Task: estimate the MACE-MPA-0 (machine-learned potential) result for PbGeO3 (Pm-3m).
Answer: bulk modulus 172 GPa
Experiment gives it a bulk modulus of 196 GPa (powder, Birch-Murnaghan fit to diamond-anvil-cell P-V data).

Q: What does MACE-MPA-0 (machine-learned potential) give for CrPd6Ru2 (Immm)?
A: The bulk modulus is 164 GPa.

Task: estimate the DFT (PBEsol) result for InGa4P2As3 (I-4m2).
Answer: bulk modulus 71 GPa

Q: What does PET-OMat-S (machine-learned potential) give for LuScNi2Ga4 (Amm2)?
A: The bulk modulus is 100 GPa.

Q: What does DFT (PBEsol) give for RhSm (No. 221)?
A: The bulk modulus is 96 GPa.

Q: What does r2SCAN meta-GGA give for Co$_3$Ru$_5$ (No. 156) (remark: doubtful)?
A: The bulk modulus is 274 GPa.

Task: estimate the DFT (PBEsol) result for InAl$_5$Sb$_6$ (No. 157).
Answer: bulk modulus 52 GPa

Task: estimate the rVV10 result for Zr$_2$SeTe$_2$S (No. 8).
Answer: bulk modulus 30 GPa